Calculated properties

We ran MACE-MPA-0+D3(BJ) (machine-learned potential) on 4H-zinc(II) sulfide ((0001) in-plane biaxial strain of +0.8%) and found that its mean atomic volume is 19.7 Å³ per atom. When unstrained ZnS (4-layer polytype, P63mc) is measured, the volume is 19.81 Å³/atom (diffraction).
We ran PET-OMat-S (machine-learned potential) on a sheet of TiSnS2Se2 and found that its E_f is -0.73 eV atom⁻¹.
When Ta2Nb3N5 (Cm) ((001) in-plane biaxial strain of +1%) is calculated with DFT-PBE, the calculated electronic band gap is 0.00 eV.
When WMoS3Se (P3m1) ([0001] axis strained uniaxially by -4.5%) is calculated with PBE+D3(BJ) (remark: without LO-TO splitting), the top zone-centre optical mode is 465 cm⁻¹.